Computed values

According to HISS, the Cu_Al^× defect (next to 4 Al and 8 Cu) in triclinic Al4Cu7Ga (space group P-1) (periodic cell with 24 atoms) has a density of electronic states g(E) within roughly 0.4 eV on either side of the Fermi level of 0.180 states/eV per atom.
At the vdW-DF3-opt2 level, the Vac_Pd^× defect (site 1 of 2) in hexagonal Ge7Ni12Pd2 (space group P-6) (periodic cell with 42 atoms) shows a density of electronic states g(E) within roughly 0.4 eV on either side of the Fermi level of 0.452 states/eV per atom.
According to GGA-PBEsol, a (1 0 0)-oriented surface of tetragonal Rh5TiZn2 (space group I4/mmm) (7.8 Å thin film) has an E_vac − EF of 4.86 eV.
According to GGA-PBEsol, monoclinic ordered Hf0.5Zr0.5WC2 (space group C2/m) (remark: doubtful: it relaxed to a cell whose proportions differ from the given one's by over 8%) has a density of electronic states g(E) within roughly 0.4 eV on either side of the Fermi level of 0.289 states/eV per atom.
At the HSE level, the Ge_Mg defect in cubic MgTe (space group F-43m) (substituted fraction x = 1/27) shows a calculated largest energy gap near the Fermi level of 2.111 eV and a calculated ε(lowest unoccupied) − ε(highest occupied) of 2.111 eV. In experiments on undoped MgTe (F-43m), the band gap is 3.6 eV.
At the HSE level, the (100) surface of YbCu2Si2 (space group I4/mmm) (5.9 Å film) (remark: doubtful: it includes the strain energy of another functional's geometry) shows a specific surface energy of 1.43 J/m².
At the vdW-DF-cx level, tetragonal ordered SrAg2In1.5Al0.5 (space group P-4m2) shows a density of electronic states g(E) within roughly 0.4 eV on either side of the Fermi level of 0.498 states/eV per atom.
At the SevenNet-0 (machine-learned potential) level, a (1 1 0)-oriented surface of zinc-blende BeO (8.1 Å thin film) shows a specific surface energy of 1.32 J/m².
At the r²SCAN level, a (11-20)-oriented surface of rhombohedral HfN2Y (space group R-3m) (4.9 Å thin film) shows a density of electronic states g(E) within roughly 0.2 eV on either side of the Fermi level of 0.518 states/eV per atom.
At the r²SCAN level, the Vac_Pt^× defect (4-fold site) in rhombohedral Pt2RbSe3 (space group R-3m) (periodic cell with 24 atoms) shows an average outward movement of the atoms coordinating the defect site of 0.194 Å and a largest atomic shift in the host crystal of 0.368 Å.
According to r²SCAN, tetragonal MoNiPdPt (space group P4mm) has a length of lattice vector a of 2.722 Å and a length of lattice vector c of 7.545 Å.
According to TM, tetragonal Al5CoTa (space group P4/mmm) has a density of electronic states g(E) within roughly 0.4 eV on either side of the Fermi level of 0.478 states/eV per atom.
According to GGA-PBEsol, the Sr_Ba defect in rhombohedral BaLaTe2 (space group R3m) (substituted fraction x = 1/7) has a density of electronic states g(E) within roughly 0.4 eV on either side of the Fermi level of 0.554 states/eV per atom.
According to GGA-PBEsol, the (110) surface of Y3Zn2Al3 (space group Cmcm) (8.1 Å film) has a density of electronic states g(E) within roughly 0.2 eV on either side of the Fermi level of 0.840 states/eV per atom.
At the r²SCAN level, a (1 1 0)-oriented surface of tetragonal Fe3Pd5 (space group P4/mmm) (9.6 Å thin film) shows an E_vac − EF of 4.63 eV.
At the HSEsol level, the As_P defect in a sheet of GeP (substituted fraction x = 1/18) shows a valence band maximum below the vacuum level of 6.04 eV.